[PBE] MnP-type PtSi, under biaxial strain of -1.5% in the (001) plane: a-axis lattice constant = 5.572 Å, lattice parameter b = 3.581 Å, c = 6.066 Å, density = 12.25 g/cm³, avg. NN distance rNN = 2.432 Å, d_min(Si–first shell) = 2.432 Å; vs expt.: PtSi (Pnma): a = 5.595, b = 3.603, c = 5.932 Å (diffraction, on the paper's own axes); unstrained PtSi (MnP type, Pnma): density 12.394 g/cm³ (X-ray density)
[PBE+D3(BJ)] 2H-WSe2, under biaxial strain of -1.6% in the (0001) plane: a-axis lattice constant = 3.228 Å, c = 12.87 Å, density = 9.771 g/cm³, avg. NN distance rNN = 2.527 Å, d_min(W–first shell) = 2.527 Å, longest W–neighbour distance in the first coordination sphere = 2.527 Å; vs expt.: unstrained WSe2 (2H, P63/mmc): a = 3.286 Å; unstrained WSe2 (P63/mmc): density 9.2 g/cm³
[PBEsol] GaAlN2 in P3m1: a-axis lattice constant = 3.148 Å, c = 5.100 Å, density = 4.731 g/cm³, avg. NN distance rNN = 1.910 Å
[r2SCAN] HfGe2TiO8 in C2/m, +1% biaxial strain in the (010) plane: a-axis lattice constant = 9.245 Å, lattice parameter b = 5.912 Å, c = 4.633 Å, density = 6.554 g/cm³, avg. NN distance rNN = 1.931 Å, d_min(Ti–first shell) = 1.932 Å
[PBEsol] BaSrTi2O6 in P4/mmm, -3% uniaxial strain parallel to [001]: a-axis lattice constant = 3.972 Å, c = 7.641 Å, density = 5.740 g/cm³, avg. NN distance rNN = 2.103 Å, d_min(Ba–first shell) = 2.801 Å, longest Ba–neighbour distance in the first coordination sphere = 2.808 Å
[PBE+D3(BJ)] FeZnAsCl in Cm: a-axis lattice constant = 14.51 Å, lattice parameter b = 4.036 Å, c = 6.902 Å, density = 4.326 g/cm³, avg. NN distance rNN = 2.378 Å, lattice angle β of the conventional cell = 118.4 deg
[PBEsol] quartz (SiO2) in P3_221, under biaxial strain of +2% in the (0001) plane: a-axis lattice constant = 5.058 Å, c = 5.439 Å, density = 2.484 g/cm³, avg. NN distance rNN = 1.622 Å, d_min(Si–first shell) = 1.622 Å, longest Si–neighbour distance in the first coordination sphere = 1.624 Å; vs expt.: unstrained SiO2 (quartz, P3121): a = 4.913, c = 5.405 Å (298 K); unstrained SiO2 (β-quartz (low-temperature, trigonal), P3121): density 2.65 g/cm³ (298 K)
[LDA] InGaS3 in Cm, under biaxial strain of +0.75% in the (010) plane: a-axis lattice constant = 15.65 Å, lattice parameter b = 3.702 Å, c = 7.275 Å, density = 4.524 g/cm³, avg. NN distance rNN = 2.383 Å, d_min(S–first shell) = 2.297 Å